When TbB2 (P6/mmm) is measured, the volume is 12.20 Å³/atom (diffraction). With MACE-MPA-0 (machine-learned potential), we obtain for AlB2-type terbium diboride a volume of 12.1 Å³/atom. Calculations on trigonal RbNa₅As₂ (P3m1) with AM05 yield a volume of 28.9 Å³/atom.